Computed values

BaCr₂(P₂O₇)₂ (P1̄, No. 2) by r2SCAN+U -> cell volume per atom 13.2 Å^3/atom
Mg₂Al₂Se₅ (P3̄m1, No. 164) by vdW-DF3-opt2 -> cell volume per atom 23.3 Å^3/atom
CdAl₄As₄S (R3m, No. 160) by r2SCAN -> cell volume per atom 23.3 Å^3/atom
K₃DySb₂O₆ (P3̄m1, No. 164) by r2SCAN -> cell volume per atom 18.7 Å^3/atom
GdCu₄In (F4̄3m, No. 216) by r2SCAN -> cell volume per atom 15.6 Å^3/atom
wurtz-stannite Ag₂CdGeS₄ by r2SCANh -> cell volume per atom 23.0 Å^3/atom
La4GeAsTe2 (P2/m) by r2SCAN -> cell volume per atom 32.5 Å^3/atom
Al2SbAs (I-42d) by r2SCAN+rVV10 -> cell volume per atom 25.8 Å^3/atom
α-AgGaO2 (R-3m) by HSE06 -> cell volume per atom 12.0 Å^3/atom; vs measured: AgGaO2 (Pna21): volume 13.59 Å³/atom (293 K, diffraction)
ZnMo₂O₇ (P2₁, No. 4) by r2SCAN -> cell volume per atom 18.1 Å^3/atom
Tb₂PtAl₄Ge₂ (I4/mmm, No. 139) by r2SCAN -> cell volume per atom 19.2 Å^3/atom
Hf₉Cr₄Fe (P6₃/mmc, No. 194) by r2SCAN -> cell volume per atom 19.2 Å^3/atom
BaCa₂MgSi₂O₈ (P3̄, No. 147) by r2SCAN -> cell volume per atom 12.4 Å^3/atom; vs measured: volume 12.38 Å³/atom (diffraction)
CuIn3Se5 (P1) by HSE06+D3 -> cell volume per atom 25.8 Å^3/atom
Sc₃Co₃Al (Cmcm, No. 63) by r2SCAN -> cell volume per atom 16.1 Å^3/atom
antiperovskite Ce₃AlN (Pm3̄m, No. 221) by r2SCAN -> cell volume per atom 24.0 Å^3/atom
NiGeO₃ (R3̄, No. 148) by r2SCAN -> cell volume per atom 9.6 Å^3/atom
La₃SbN₂ (C2/m, No. 12) by r2SCAN -> cell volume per atom 24.2 Å^3/atom
Sc₂FeSi₂ (C2/m, No. 12) by r2SCAN -> cell volume per atom 16.5 Å^3/atom
MgSbF₅ (C2/c, No. 15) by r2SCAN -> cell volume per atom 14.2 Å^3/atom
Pt3GaB (Cmcm) by r2SCAN -> cell volume per atom 13.9 Å^3/atom
Ca2PbSi3O9 (P-1) by r2SCAN -> cell volume per atom 13.1 Å^3/atom; vs measured: volume 13.24 Å³/atom (diffraction)
NOCl (P2₁/c, No. 14) by optB86b-vdW -> cell volume per atom 18.8 Å^3/atom
Bi2O2Te (I4/mmm) by r2SCAN+rVV10 -> cell volume per atom 20.0 Å^3/atom
In₂Sn₅Bi₂ (C2/m, No. 12) by r2SCAN+rVV10 -> cell volume per atom 28.0 Å^3/atom
Sc₄ZnAl₃ (R3̄m, No. 166) by r2SCAN -> cell volume per atom 19.0 Å^3/atom
La₃S₄ (I4/mmm, No. 139) by r2SCAN -> cell volume per atom 28.7 Å^3/atom; vs measured: La3S4 (I-43d): volume 23.76 Å³/atom (diffraction)
Ca₂MnO₄ (I4/mmm, No. 139) by r2SCAN -> cell volume per atom 11.4 Å^3/atom
Nb₃B₂ (P3̄m1, No. 164) by r2SCAN+rVV10 -> cell volume per atom 13.8 Å^3/atom
In₂F₃ (C2/m, No. 12) by r2SCAN -> cell volume per atom 18.0 Å^3/atom
Cu₂InAlO₄ (P3̄m1, No. 164) by HSE06 -> cell volume per atom 11.8 Å^3/atom
Sr₂V₃O₉ (Cc, No. 9) by r2SCAN -> cell volume per atom 13.2 Å^3/atom